DFT results

[r²SCAN] magnesium aluminum oxide (MgAl2O4) (R3m, #160): volume = 9 Å³/atom; vs experiment: MgAl2O4 (Fd-3m): volume = 9.87 Å³/atom (diffraction)
[PBE] L12 Fe3Ga, transition: Curie: energy of disordered spins above the order = 202 meV per spin, share of their size that disordered spins keep = 88 %, change of pressure as the spins disorder = -2.1 GPa
[r²SCAN] lithium calcium nickel phosphide (LiCaNi2P2) (P-3m1, #164): energy of formation = -0.9 eV/atom
[r2SCAN+rVV10] Tl2Cu3O4 (C2/m): largest atomic moment = 0.56 μB, magnetisation = 0.00 T, lead of parallel spins over the best other order = -3 meV per magnetic atom
[r²SCAN] TaNiPt2 intermetallic (I4/mmm, #139): net moment = 0.0 μB/atom
[PBE] B2BaGeO6 (P1, #1): volume = 12 Å³/atom
[PBE] antimony(III) oxide fluoride (SbOF) (Aem2, #39): energy of formation = -1.7 eV/atom
[r2SCAN+rVV10] Na6O8S3 (Fm-3m, #225): density = 2.51 g/cm³, cohesive energy = 4.12 eV/atom